HfSe2 (R-3m), +3% biaxial strain in the (0001) plane
functional: DFT (LDA)
cell volume per atom: 25.3 Å^3/atom

As1 Mg1 Na1 (No. 187)
functional: DFT-HSE06
cell volume per atom: 25.8 Å^3/atom
experiment: As1 Mg1 Na1 (P4/nmm): volume = 23.18 Å³/atom (diffraction)

paraguanajuatite (Bi2Se3), -1.5% uniaxial strain along [0001]
functional: PET-OMAD-S+D3(BJ) (machine-learned potential)
cell volume per atom: 26.5 Å^3/atom
experiment: unstrained Bi2Se3 (R-3m): volume = 28.38 Å³/atom (diffraction)

Al2 B6 Ga1 (No. 166)
functional: SG4
cell volume per atom: 8.7 Å^3/atom

Na1 Rb1 Sb2 Zn2 (No. 164)
functional: DFT (LDA)
cell volume per atom: 27.0 Å^3/atom

Pd1 Ta1 (No. 129)
functional: mBEEF
cell volume per atom: 16.0 Å^3/atom

RuNi3Al4 (Im-3m)
functional: rMS-RPBEl
cell volume per atom: 12.3 Å^3/atom

In1 Mg1 Ni1 (No. 107)
functional: SevenNet-l3i5 (machine-learned potential)
cell volume per atom: 16.8 Å^3/atom

gamma′-Pt3Al, -2.25% uniaxial strain along [111]
functional: r2SCAN+SOC
cell volume per atom: 14.6 Å^3/atom

Mg3 Nd1 (No. 225)
functional: LDA+U
cell volume per atom: 25.3 Å^3/atom
experiment: volume = 25.23 Å³/atom (diffraction)

Bi1 Rb1 Te2 (No. 166)
functional: DFT-r2SCAN
cell volume per atom: 39.2 Å^3/atom

S2 Se2 Te1 Zn5 (No. 44)
functional: DFT-r2SCAN
cell volume per atom: 22.5 Å^3/atom

Mo1 Te6 V2 (No. 12)
functional: rVV10
cell volume per atom: 26.2 Å^3/atom

Bi1 C1 In1 O1 Y6 (No. 216)
functional: HSE12
cell volume per atom: 22.6 Å^3/atom

In1 S1 Se1 Sn1 (No. 160)
functional: DFT-r2SCAN
cell volume per atom: 25.1 Å^3/atom

Bi1 Br1 Se1 (No. 186), +1.5% biaxial strain in the (0001) plane
functional: DFT (LDA)
cell volume per atom: 30.0 Å^3/atom

Ba1 Se6 Ta2 (No. 162)
functional: HSE12s
cell volume per atom: 30.2 Å^3/atom

Al3 B4 N1 P6 (No. 160)
functional: SevenNet-0 (machine-learned potential)
cell volume per atom: 13.8 Å^3/atom

Ca1 F6 Ge1 (No. 225)
functional: DFT-r2SCAN
remark: doubtful: two programs disagree under PBEsol
cell volume per atom: 16.5 Å^3/atom

Ca2 Cd1 O6 Te1 (No. 146)
functional: r2SCAN-L
cell volume per atom: 13.3 Å^3/atom

Bi1 O6 Sr2 Ta1 (No. 12)
functional: DFT-r2SCAN
cell volume per atom: 14.8 Å^3/atom

Ga2Te3 (I41md), +0.75% biaxial strain in the (001) plane
functional: DFT-PBEsol
cell volume per atom: 34.8 Å^3/atom

Fe1 O4 Ta1 (No. 119), -1.2% biaxial strain in the (001) plane
functional: DFT-r2SCAN
cell volume per atom: 12.2 Å^3/atom

Be1 Mg1 Te4 Zn2 (No. 111)
functional: DFT-PBEsol
cell volume per atom: 27.7 Å^3/atom